compound	symmetry	system	theory	remark	result	experiment
DyTaN₂	No. 62	(111) surface	r2SCAN	-	surface energy σ 1.82 J/m2	-
Cs₂S₂	No. 71	(011) surface	r2SCAN	-	surface energy σ 0.10 J/m2	-
WMn₂Ni₉	No. 123	(101) surface	r2SCAN	-	surface energy σ 2.71 J/m2	-
KInTe₂	No. 140	-	HSE06	-	formation energy per atom -0.84 eV atom⁻¹	-
Na₃TeF	No. 221	(110) surface	r2SCAN	-	IP 3.22 eV	-
MgZr₂O₅	No. 63	-	DD-r²SCANH with spin-orbit coupling	-	offset of the lowest direct gap above the band gap computed with DD-r²SCANH 0.13 eV	-
YGeO	No. 129	-	r2SCAN	-	V/N 18.3 Å3/atom	-
Cu₂HgSiTeS₃	No. 8	-	r²SCAN's bands fitted to HSE06's (with spin-orbit coupling)	-	E_CBM − E_VBM of the bands used (HSE06+SOC) 1.24 eV	-
RbScO₂	No. 166	temperature: 300	Boltzmann equation in the hybrid HSE06	-	mean phonon thermal conductivity at room temperature from Boltzmann transport with the HSE06 hybrid functional 8.25 W/(m·K); lowest directional lattice thermal conductivity at room temperature from the Boltzmann transport equation with HSE06 5.93 W/(m·K); ratio of κ_L along the most conductive direction to that along the least conductive at room temperature (Boltzmann transport, HSE06) 1.59; mean ratio of phonon linewidth to phonon frequency at room temperature from the Boltzmann equation with HSE06 force constants 2.77 %; coherence fraction κ_C/κ_L at room temperature (HSE06, BTE) 2.24 %	-
Fe₄Co₅	No. 139	-	r2SCAN	-	largest atomic magnetic moment 3.08 μ_B; net magnetization 2.38 T; abs((N_↑ − N_↓)/(N_↑ + N_↓)) at E_F 19 %; energy by which FM order is favored over the best competing order 71 meV per magnetic atom	-
CeAu4Zn2	I4/mmm	-	r2SCAN	the magnetic order is undecided	net magnetization 0.00 μ_B/atom	-
Sc₅Ge₂	No. 15	(110) surface	r2SCAN	-	WF 3.04 eV	-
MnAl₂Si	No. 102	-	Meep, on r²SCAN with the gap of HSE06	-	wire-grid extinction ratio (ER) at λ = 365 nm 47.1 dB; WGP transmittance at 365 nm 53 %	-
Tm₂Hg	No. 139	(110) surface	r²SCAN+rVV10	-	surface energy σ 1.21 J/m2	-
Sr₂PO₃N	No. 62	-	r²SCAN+rVV10	-	mass per unit volume 4.63 g cm⁻³; ΔE vs. competing phases -46 meV atom⁻¹; cohesive energy per atom 5.68 eV atom⁻¹	-
MnPd3O6	Cmmm	-	Boltzmann equation in r²SCAN+U	-	off-diagonal share of the phonon thermal conductivity at room temperature in an r2SCAN+U BTE calculation 1.00 %; r2SCAN+U BTE mode-averaged phonon linewidth normalized by frequency at room temperature 0.88 %	-
Hf₆C	No. 164	-	PBEsol	-	electrical resistivity of a square nanowire 8 nm wide at room temperature (with SOC) 44.1 μΩ-cm	-
Ag₃ZnIn	No. 2	-	r2SCAN	-	shear modulus G 27 GPa; Young modulus 73 GPa	-
double perovskite Ba₂ErSbO₆	-	-	r²SCAN0	-	high-frequency dielectric constant 3.64; lowest optical phonon frequency at Γ 72 cm⁻¹; max. Gamma-point phonon frequency (incl. LO/TO splitting) 802 cm⁻¹	-
Ti₄VGe₃	No. 182	-	r2SCAN	-	mass per unit volume 6.16 g cm⁻³; ΔE vs. competing phases 6 meV atom⁻¹; cohesive energy per atom 5.09 eV atom⁻¹; density of states at the Fermi level 0.55 per eV per atom	-
Mg₂PbGeP₄	No. 82	-	HSE06	-	theoretical bandgap energy 1.59 eV	-
In₃Te₂	No. 166	(01-18) surface	r2SCAN	-	surface energy σ 0.25 J/m2	-
AgPS	No. 62	-	an optimally tuned hybrid (PBE-based)	-	tuned short-range Hartree–Fock exchange fraction 25.7 %; spread of the Wannier function used for tuning 2.28 Å²	-
LiTa₃O₈	No. 15	-	HSE06	-	theoretical bandgap energy 4.99 eV	-
zircon-type TbAsO₄	-	-	r2SCAN	-	V/N 13.2 Å3/atom	volume = 13.24 Å³/atom (diffraction)
ordered Hf₂In₂.₅Al₀.₅	No. 83	-	r2SCAN	-	spin polarization of the current (negative for minority spin) 0.00 %; min. plasma freq. over all directions 3.08 eV; plasma frequency maximized over polarization directions 3.97 eV; ρ_0λ 18.9 10⁻¹⁶ Ω m²; resistivity × electron MFP, best axis 17.7 10⁻¹⁶ Ω m²; ρλ figure of merit along the least favorable axis 21.8 10⁻¹⁶ Ω m²	-
CaSnTeO₆	No. 149	-	r²SCAN with the gap of HSE06, with independent particles	-	extinction coefficient κ of the film at a wavelength of 633 nm 0.00; optical constant n of the film at a wavelength of 633 nm 1.83	-
KNd₂CuS₄	No. 63	-	HSE06 with independent particles	-	ε_∞ (HSE06-IPA) 5.40; absorption coefficient α at λ = 248 nm from the HSE06 band structure 57.12 per μm	-
BaSrZn	No. 129	-	rev-vdW-DF2	-	net magnetization 0.00 μ_B/atom	-
ZrTi₂Ga₄	No. 139	(103) surface	r2SCAN	-	WF 3.77 eV	-
Cd₆PdO₈	No. 225	temperature: 300	HSE06	-	phonon thermal conductivity along c at room temperature from Boltzmann transport calculations with the HSE06 hybrid functional 4.69 W/(m·K)	-
CsTi₃Bi₅	No. 191	-	the Boltzmann equation for a metal (r²SCAN, scaled by Ziman's formula, with PBEsol's spin-orbit correction)	-	phonon-limited resistivity at 77 K from the Ziman formula (r2SCAN, including any spin-orbit correction) 8.24 μΩ-cm	-